Calculations on Ruddlesden–Popper KLaTiO4 ((001) biaxial strain, ε = +2%) with HSE06 yield a calculated minimum vertical band gap of 4.143 eV. Experiment gives unstrained KLaTiO4 (P4/nmm) a band gap of 4.09 eV (powder).
With HSE06, we obtain for GaAl2P3 (Imm2) a calculated minimum vertical band gap of 2.686 eV.
Calculations on ScTaO4 (P-4m2) with PBE yield a calculated minimum vertical band gap of 2.889 eV.
With GW (G0W0@LDA), we obtain for cubic SrZrO3 (Pm-3m) a calculated minimum vertical band gap of 5.461 eV.
With PBE, we obtain for La2ScAlO6 (I4/m) (+0.8% biaxial strain in the (001) plane) a calculated minimum vertical band gap of 3.623 eV.
With optB86b-vdW, we obtain for Cd3F2Br2Cl2 (Fmmm) a calculated minimum vertical band gap of 2.207 eV.
With LDA, we obtain for ordered In0.5Ga0.5S (P63mc) a calculated minimum vertical band gap of 0.964 eV.
With rSCAN, we obtain for InS (C2/m) a calculated minimum vertical band gap of 1.803 eV. In the lab, InS (orthorhombic, Pnnm) shows a smallest direct gap of 2.58 eV (single crystal, 10 K, optical absorption).
With rSCAN, we obtain for B2 KI ((110) biaxial strain, ε = +2.4%) a calculated minimum vertical band gap of 4.227 eV. Experimentally, unstrained KI (Fm-3m) has a band gap of 6.3 eV.
With PBE+D3(BJ), we obtain for CsLaNF (R3m) (+1.5% uniaxial strain along [11-20]) a calculated minimum vertical band gap of 1.679 eV.
With HSE06@PBE, we obtain for K4ZnP2 (C2221) ((001) biaxial strain, ε = +3%) a calculated minimum vertical band gap of 1.668 eV.
With B3LYP, we obtain for HfSn3S7Se (Pm) ([100] axis strained uniaxially by -1%) (remark: doubtful: the step to a band edge, which was taken from another method's bands, may not hold here) a calculated minimum vertical band gap of 1.686 eV.
Calculations on NaAlSTe (Pmm2) with PBEsol (remark: doubtful: the gap is so narrow that the bands may be crossed or inverted) yield a calculated minimum vertical band gap of 0.455 eV.
Calculations on 2H delafossite CuInO2 with PBE yield a calculated minimum vertical band gap of 0.756 eV.
Calculations on SnSiO4 (Pmn21) with HSE06@PBE yield a calculated minimum vertical band gap of 3.968 eV.
Calculations on ScAgO2 (R3m) with mBJ yield a calculated minimum vertical band gap of 3.402 eV.
With LDA (VWN), we obtain for 1T-HfS2 (P-3m1) a calculated minimum vertical band gap of 1.623 eV.
Calculations on SbI3Cl8 (P-1) (+1% uniaxial strain along [100]) with r2SCAN+D3(BJ)-ATM yield a calculated minimum vertical band gap of 1.498 eV.
With PBEsol, we obtain for Sc5AlN6 (C2/m) (+1% uniaxial strain along [100], other dimensions held) (remark: doubtful: the gap is so narrow that the bands may be crossed or inverted) a calculated minimum vertical band gap of 0.618 eV.
Calculations on HfZrTi2O8 (I-4) (+1.5% biaxial strain in the (001) plane) with PBE0 yield a calculated minimum vertical band gap of 5.525 eV.
With PBE0@PBE, we obtain for SnGe2S3 (Cm) a calculated minimum vertical band gap of 2.088 eV.
With GW (G0W0@PBE), we obtain for K2PdC2 (P-3m1) a calculated minimum vertical band gap of 1.955 eV. Measurements on it find a smallest direct gap of 2.55 eV (powder, diffuse reflectance).
Calculations on ordered MoSe1.5Te0.5 (Pmm2) ((010) biaxial strain, ε = -2.25%) with HSE06@PBE yield a calculated minimum vertical band gap of 1.171 eV. As measured, MoSe1.5Te0.5 (alloy, P63/mmc) has an optical gap of 1.42 eV (1 layer, photoluminescence peak).
With PBE, we obtain for SrAl2ZrO6 (I-42m) (on the lattice of BaAl2ZrO6) a calculated minimum vertical band gap of 2.865 eV.
With PBEsol0, we obtain for zinc-blende CdS ((111) biaxial strain, ε = +1.5%) a calculated minimum vertical band gap of 2.565 eV. Measurements on unstrained CdS (zincblende, F-43m) find a band gap of 2.4 eV (300 K, direct).
With LDA, we obtain for ordered CdS0.5Se0.5 (P3m1) ([0001] axis strained uniaxially by -1.5%) a calculated minimum vertical band gap of 0.451 eV.
With PBE, we obtain for Ba3SiS (P3m1) (P = 2 GPa) a calculated minimum vertical band gap of 0.465 eV.
With SCAN, we obtain for Ba4GeBr4 (P-43m) a calculated minimum vertical band gap of 0.288 eV.
Calculations on SnTiS4 (P3m1) (keeping the SnGeS4 lattice) with r2SCAN+D3(BJ) yield a calculated minimum vertical band gap of 0.821 eV.
With HSE06@PBE, we obtain for Ga2InN3 (P-3m1) a calculated minimum vertical band gap of 2.062 eV.
Calculations on moissanite-6H (SiC) (initial structure: P63mc) with PBE0@PBE yield a calculated minimum vertical band gap of 4.833 eV. As measured, SiC (cubic, F-43m) has a smallest direct gap of 6.0 eV (300 K).
Calculations on LiAsO2 (R-3m) (on the lattice of LiSbO2) with PBE0@PBE yield a calculated minimum vertical band gap of 3.292 eV.